With MACE-MPA-0 (a learned potential that was trained on PBE), at its own relaxed structure and not DFT's, we obtain for Sc5Ge3 (P63/mcm) an energy of formation of -0.85 eV per atom.
With AM05, we obtain for Cu2MnIn (Fm-3m) an energy of formation of 0.09 eV per atom.
Experiment gives ZnMn2O4 (I41/amd) a formation enthalpy of -1337 kJ/mol (hetaerolite, 298.15 K). With vdW-DF3-opt2, we obtain for ZnMn2O4 (I41/amd) an energy of formation of -1.78 eV per atom.
With HSE06+D3, we obtain for PrPt2 (Fd-3m) an energy of formation of -1.18 eV per atom.
In experiments on Be2B (Fm-3m), the formation enthalpy is -16.7 kcal/mol (298 K). Calculations on antifluorite diberyllium boride with SCAN yield an energy of formation of 0.04 eV per atom.
Experiment gives CaS (Fm-3m) a formation enthalpy of -480 kJ/mol, or -2.5 eV/atom (298 K). Calculations on B1 calcium sulfide with BEEF-vdW yield an energy of formation of -2.25 eV per atom.
Calculations on tetragonal LLF with HSE06+D3 yield an energy of formation of -3.92 eV per atom.
Measurements on ThC2 (C2/c) find a formation enthalpy of -117.2 kJ/mol (monoclinic, 298 K). With PET-MAD (a learned potential that was trained on r²SCAN), at its own relaxed structure and not DFT's, we obtain for α-thorium dicarbide an energy of formation of -0.40 eV per atom.
Measurements on HfSi (Pnma) find a formation enthalpy of -142.26 kJ/mol, or -0.73719 eV/atom. With DFT-PBE, we obtain for FeB-type HfSi (Pnma) an energy of formation of -0.81 eV per atom.
In the lab, Ag2MoO4 (Fd-3m) shows a formation enthalpy of -200.5 kcal/mol (298 K). Calculations on beta-silver molybdate with SCAN yield an energy of formation of -1.30 eV per atom.
When Ni2TiIn (Fm-3m) is measured, the formation enthalpy is -114 kJ/mol (298 K, direct reaction calorimetry). With BLYP, we obtain for Ni2TiIn (Fm-3m, #225) an energy of formation of -0.29 eV per atom.
In experiments on Ag8SnSe6 (Pmn21), the formation enthalpy is -320 kJ/mol, or -0.221 eV per atom (from the EMF of concentration cells). Calculations on Ag8SnSe6 (Pmn21) with optB88-vdW (remark: it relaxed far from the starting structure) yield an energy of formation of -0.12 eV per atom.
When GaN (P63mc) is measured, the formation enthalpy is -100 kJ/mol. Calculations on zinc-blende gallium nitride with OFR2 yield an energy of formation of -0.60 eV per atom.
As measured, TaAl3 (I4/mmm) has a formation enthalpy of -26.1 kcal/mol (298 K). With HSEsol, we obtain for D022 tantalum trialuminide an energy of formation of -0.40 eV per atom.
With r²SCANh, we obtain for Zn2MoO4(SeO3) (P21, #4) an energy of formation of -1.62 eV per atom.
Experiment gives Na2Se (Fm-3m) a formation enthalpy of -341.4 kJ/mol (298 K). With vdW-DF2, we obtain for antifluorite Na2Se (Fm-3m) an energy of formation of -1.22 eV per atom.
With MS2, we obtain for KInSe2 (C2/c, #15) an energy of formation of -0.94 eV per atom.
Calculations on chromium aluminum carbide MAX phase (P63/mmc, #194) with revTPSS yield an energy of formation of -0.19 eV per atom.
Calculations on ZnB12O14(OH)10 (P21/c) with optB86b-vdW yield an energy of formation of -2.02 eV per atom.
In experiments on YGa (Cmcm), the formation enthalpy is -140 kJ/mol (powder, high-temperature direct synthesis calorimetry). Calculations on YGa (Cmcm) with hybrid DFT (HSE06) yield an energy of formation of -0.75 eV per atom.
In the lab, NaBF4 (Cmcm) shows a formation enthalpy of -1844.7 kJ/mol (298 K). Calculations on ferruccite (sodium fluoroborate) (Cmcm, #63) with rev-vdW-DF2 yield an energy of formation of -3.03 eV per atom.
Calculations on L21 Ni2HfGa with hybrid DFT (HSE06) yield an energy of formation of -0.58 eV per atom.
Calculations on Pb3(B3O7)(NO3) (Pnma, #62) with optB88-vdW yield an energy of formation of -1.77 eV per atom.
With DFT (r2SCAN), we obtain for calcium magnesium silicide (CaMgSi) (Pnma, #62) an energy of formation of -0.51 eV per atom.
In experiments on GdAlO3 (Pnma), the formation enthalpy is -1785 kJ/mol (perovskite, 298 K). With DFT (r2SCAN), we obtain for orthorhombic gadolinium aluminate an energy of formation of -3.59 eV per atom.
With B3LYP, we obtain for cubic Laves phase YFe2 an energy of formation of 0.06 eV per atom.
Calculations on Pd2MnSn (Fm-3m) with r²SCAN+rVV10, corrected for spin-orbit coupling yield an energy of formation of -0.54 eV per atom.
Measurements on CdSiAs2 (I-42d) find a formation enthalpy of -74.5 kJ/mol. Calculations on chalcopyrite cadmium silicon arsenide with HSEsol yield an energy of formation of -0.19 eV per atom.
Calculations on C14 TiCr2 (P63/mmc) with hybrid DFT (HSE06) yield an energy of formation of 0.27 eV per atom.
With vdW-DF3-opt2, we obtain for Cs2Cd3Te4 (Ibam, #72) an energy of formation of -0.71 eV per atom.
With optB86b-vdW, we obtain for lithium gadolinium fluoride (LiGdF4) (I41/a, #88) an energy of formation of -3.86 eV per atom.
With vdW-DF3-opt2, we obtain for trigonal cesium bismuth bromide an energy of formation of -1.28 eV per atom.